{"compound": "orthorhombic Ta11W", "space_group": "No. 65", "system": "(010) facet, film thickness 6.9 Å", "method": "PBEsol", "surface energy [J/m²]": 2.66}
{"compound": "triclinic TiS2I2", "space_group": "No. 2", "system": "2D slab, layer count 1", "method": "HSE06+D3", "theoretical smallest direct gap [eV]": 1.871}
{"compound": "orthorhombic CuGa2AsSe2", "space_group": "No. 36", "method": "PBEsol+D3", "remark": "doubtful: it includes the strain energy of another functional's geometry", "formation energy [eV per atom]": -0.33}
{"compound": "Sn5BiSb4", "space_group": "I4/mmm", "method": "PET-OMat-S (machine-learned potential)", "remark": "without LO-TO splitting", "highest zone-center phonon [cm⁻¹]": 124}
{"compound": "trigonal La3Te2S", "space_group": "No. 164", "method": "PBEsol", "lowest optical phonon at the zone centre (negative if imaginary) [cm⁻¹]": 79.68}
{"compound": "orthorhombic MgH2OCl2", "space_group": "No. 62", "system": "(100) facet, film thickness 13.2 Å", "method": "N12-SX", "ionization energy [eV]": 8.10}
{"compound": "rhombohedral Ga5N2PAs2", "space_group": "No. 160", "system": "(11-20) facet, film thickness 5.5 Å", "method": "WC", "remark": "doubtful: the cell's symmetry or starting geometry may have kept it from a lower structure", "electron affinity [eV]": 4.49}
{"compound": "tetragonal MgIn2Se4", "space_group": "No. 121", "system": "(101) facet, film thickness 20.7 Å", "method": "r²SCAN+SOC", "ionization energy [eV]": 6.16}
{"compound": "hexagonal Ag3Zn3Al", "space_group": "No. 176", "system": "neutral Zn-on-Al antisite, simulation box of 28 atoms", "method": "PBEsol", "remark": "doubtful", "density of states within about 0.4 eV of the Fermi level [states/eV per atom]": 0.235}
{"compound": "CoPtF6", "space_group": "R-3", "method": "r²SCAN", "volume [Å³ per atom]": 12.3, "measured": "volume = 12.46 Å³/atom (diffraction)"}
{"compound": "Hf2PSe", "space_group": "R3m", "method": "HSE06", "density of states within about 0.2 eV of the Fermi level [states/eV per atom]": 0.481, "mean Fermi velocity [10⁵ m/s]": 5.730}
{"compound": "tetragonal Nb5Te4", "space_group": "No. 87", "system": "vanadium at the Nb position (7-fold site), substitution level 1/15", "method": "r²SCAN", "density of states within about 0.4 eV of the Fermi level [states/eV per atom]": 0.599}
{"compound": "V4NiGa", "space_group": "Cmmm", "system": "(010) surface, 18.6 Å film", "method": "HSE06", "theoretical band gap [eV]": 0.00}
{"compound": "PdSn", "space_group": "P63/mmc", "system": "(11-20) surface, 6.1 Å film", "method": "r²SCAN", "density of states within about 0.2 eV of the Fermi level [states/eV per atom]": 0.448}
{"compound": "ZnTe", "space_group": "P6422", "system": "(11-20) surface, 11.4 Å film", "method": "HSE06", "ionization energy [eV]": 5.28, "measured": "ZnTe (cubic): ionisation energy = 5.76 eV (298 K, photoelectric threshold)"}
{"compound": "monoclinic Ba3ZnNi2O6", "space_group": "No. 5", "method": "HSE06", "magnetic moment [μB per atom]": 0.33}
{"compound": "tetragonal ScZr4Cu", "space_group": "No. 123", "method": "r²SCAN", "volume [Å³ per atom]": 21.5}
{"compound": "VWGeSi3", "space_group": "P4mm", "system": "(110) surface, 11.3 Å film", "method": "LDA", "remark": "doubtful: it includes the strain energy of another functional's geometry", "surface energy [J/m²]": 2.40}
{"compound": "orthorhombic Cu5Ge", "space_group": "No. 65", "system": "(100) facet, film thickness 3.6 Å", "method": "HSE06", "work function [eV]": 4.30}
{"compound": "MnPtCu2", "space_group": "I4/mmm", "method": "PBEsol", "elastic constant C12 [GPa]": 161.1, "elastic constant C13 [GPa]": 151.6, "elastic constant C33 [GPa]": 233.7, "elastic constant C44 [GPa]": 100.6, "largest spin moment on one atom [μB]": 3.663, "Poisson's ratio (Hill average)": 0.331}
{"compound": "tetragonal FePt2", "space_group": "No. 139", "method": "PBEsol", "magnetic moment [μB per atom]": 1.19}
{"compound": "SnGe3", "space_group": "C2", "system": "neutral Sn vacancy (site 1 of 2), 36-atom cell, Sn-rich", "method": "HSE06", "remark": "doubtful: it includes the strain energy of another functional's geometry", "formation energy [eV]": 3.22}
{"compound": "orthorhombic RbKPt2O4", "space_group": "No. 38", "system": "(010) facet, film thickness 7.1 Å", "method": "r²SCAN", "density of states within about 0.2 eV of the Fermi level [states/eV per atom]": 0.530}
{"compound": "monoclinic Pb3S2Te", "space_group": "No. 15", "system": "(010) facet, film thickness 6.5 Å", "method": "r²SCAN", "surface energy [J/m²]": 0.50}
{"compound": "A15 Nb3Ir", "system": "Co at the Ir position, substitution level 1/8", "method": "r²SCAN", "density of states within about 0.4 eV of the Fermi level [states/eV per atom]": 0.724}
{"compound": "ZrSnS2Se2", "space_group": "C2/m", "system": "sheet, 3 layers", "method": "r²SCAN+D3(BJ)", "cleavage energy [J/m²]": 0.32}
{"compound": "rhombohedral MgCd3ZnTe5", "space_group": "No. 160", "method": "PET-OMat-S+D3(BJ) (machine-learned potential)", "shear modulus (Hill average) [GPa]": 12.31, "Young's modulus (Hill average) [GPa]": 33.51, "elastic constant C11 [GPa]": 59.84, "elastic constant C12 [GPa]": 31.55, "elastic constant C13 [GPa]": 27.82, "elastic constant C33 [GPa]": 67.50}
{"compound": "Nb2MoVS8", "space_group": "Pmm2", "system": "neutral Nb vacancy (site 2 of 2), 24-atom cell", "method": "r²SCAN", "density of states within about 0.4 eV of the Fermi level [states/eV per atom]": 0.387, "spin polarisation near the Fermi level [%]": 20.26, "net spin moment of the cell [μB]": 1.171, "largest spin moment on one atom [μB]": 1.019}
{"compound": "orthorhombic La3Ni2Ge2", "space_group": "No. 71", "system": "(100) facet, film thickness 4.3 Å", "method": "HSE06", "density of states within about 0.2 eV of the Fermi level [states/eV per atom]": 0.795}
{"compound": "monoclinic ordered InSe0.75S0.25", "space_group": "No. 10", "system": "2D slab, N = 2 layers", "method": "HSE06+D3", "ionization energy [eV]": 6.26}
{"compound": "monoclinic PdAgF4", "space_group": "No. 14", "system": "(001) facet, film thickness 11.2 Å", "method": "HISS+SOC", "theoretical smallest direct gap [eV]": 0.710}
{"compound": "Hf2VCN2", "space_group": "P3m1", "system": "Zr substituting for Hf (next to 6 N), 1 in 8", "method": "PBEsol+DMFT", "remark": "doubtful: the cells may differ in a second way, such as a distortion that only some of them made, so their differences needn't come from the stated change", "largest lasting moment of a d shell in the paramagnet [μB]": 0.464, "largest instantaneous moment of a d shell [μB]": 1.844}